{"compound": "CsCl-type TiRu", "method": "PBE", "density of states within about 0.2 eV of the Fermi level [states/eV per atom]": 0.257, "mean Fermi velocity [10⁵ m/s]": 7.084}
{"compound": "Lu", "space_group": "P63/mmc", "system": "+1% biaxial strain in the (0001) plane", "method": "PBEsol", "density of states within about 0.2 eV of the Fermi level [states/eV per atom]": 1.621, "mean Fermi velocity [10⁵ m/s]": 3.108, "Drude plasma energy (mean over directions) [eV]": 4.362, "Drude plasma energy (in the basal plane) [eV]": 3.700, "Drude plasma energy (along c) [eV]": 5.451, "resistivity times mean free path, ρλ (mean over directions) [10⁻¹⁶ Ω m²]": 9.549}
{"compound": "AlB2-type YB2", "method": "r2SCAN+SOC", "density of states within about 0.2 eV of the Fermi level [states/eV per atom]": 0.284, "mean Fermi velocity [10⁵ m/s]": 6.535, "Drude plasma energy (mean over directions) [eV]": 5.259, "Drude plasma energy (in the basal plane) [eV]": 5.468, "Drude plasma energy (along c) [eV]": 4.813, "resistivity times mean free path, ρλ (mean over directions) [10⁻¹⁶ Ω m²]": 12.05}
{"compound": "C15 YPt2", "system": "at the lattice parameters of YIr2", "method": "LDA", "density of states within about 0.2 eV of the Fermi level [states/eV per atom]": 0.507}
{"compound": "B1 ScS", "system": "P = 4 GPa", "method": "PBEsol", "density of states within about 0.2 eV of the Fermi level [states/eV per atom]": 0.480, "mean Fermi velocity [10⁵ m/s]": 7.833, "Drude plasma energy (mean over directions) [eV]": 6.995, "resistivity times mean free path, ρλ (mean over directions) [10⁻¹⁶ Ω m²]": 8.278}
{"compound": "cubic LiNi2Si", "space_group": "Fm-3m", "method": "PBEsol", "density of states within about 0.2 eV of the Fermi level [states/eV per atom]": 0.569, "mean Fermi velocity [10⁵ m/s]": 5.241, "shear modulus (Hill average) [GPa]": 69.72, "Young's modulus (Hill average) [GPa]": 183.3, "elastic constant C11 [GPa]": 202.5, "elastic constant C12 [GPa]": 145.9}
{"compound": "ZrPt2Si2", "space_group": "I4/mmm", "method": "PBEsol", "density of states within about 0.2 eV of the Fermi level [states/eV per atom]": 0.671}
{"compound": "GaSbBP3", "space_group": "P3m1", "method": "PBEsol", "density of states within about 0.2 eV of the Fermi level [states/eV per atom]": 0.303}
{"compound": "cubic Ti3BPb", "space_group": "Pm-3m", "method": "r²SCAN", "density of states within about 0.2 eV of the Fermi level [states/eV per atom]": 0.706}
{"compound": "rhombohedral NaHgF2", "space_group": "R-3m", "method": "LDA", "density of states within about 0.2 eV of the Fermi level [states/eV per atom]": 0.254, "mean Fermi velocity [10⁵ m/s]": 3.658}
{"compound": "CsCl-type MgLa", "method": "PBEsol", "density of states within about 0.2 eV of the Fermi level [states/eV per atom]": 1.006, "mean Fermi velocity [10⁵ m/s]": 3.628, "Drude plasma energy (mean over directions) [eV]": 3.829, "resistivity times mean free path, ρλ (mean over directions) [10⁻¹⁶ Ω m²]": 14.26}
{"compound": "full-Heusler TiNi2Sn", "method": "LDA", "density of states within about 0.2 eV of the Fermi level [states/eV per atom]": 0.624, "mean Fermi velocity [10⁵ m/s]": 3.210}
{"compound": "B2 CoAl", "space_group": "Pm-3m", "system": "-1.5% biaxial strain parallel to (001)", "method": "WC", "density of states within about 0.2 eV of the Fermi level [states/eV per atom]": 0.408, "mean Fermi velocity [10⁵ m/s]": 2.968}
{"compound": "alpha-MoB2", "space_group": "P6/mmm", "method": "r²SCAN", "density of states within about 0.2 eV of the Fermi level [states/eV per atom]": 0.474, "mean Fermi velocity [10⁵ m/s]": 6.720, "shear modulus (Hill average) [GPa]": 174.1, "Young's modulus (Hill average) [GPa]": 440.8, "elastic constant C11 [GPa]": 626.0, "elastic constant C12 [GPa]": 134.0, "observed": "MoB2 (phase not stated): Young's modulus = 569 GPa"}
{"compound": "NaAu2", "space_group": "P6/mmm", "method": "PBE+D3", "density of states within about 0.2 eV of the Fermi level [states/eV per atom]": 0.239, "mean Fermi velocity [10⁵ m/s]": 12.81}
{"compound": "fcc Pb", "method": "PBEsol", "density of states within about 0.2 eV of the Fermi level [states/eV per atom]": 0.493, "mean Fermi velocity [10⁵ m/s]": 14.25, "shear modulus (Hill average) [GPa]": 12.37, "Young's modulus (Hill average) [GPa]": 34.12, "elastic constant C11 [GPa]": 55.34, "elastic constant C12 [GPa]": 43.12, "observed": "shear modulus = 5.59 GPa (cast), Young's modulus = 16 GPa (thin rod), C11 = 49.5 GPa (at room temperature, on a single crystal), C12 = 39.2 GPa (fcc)"}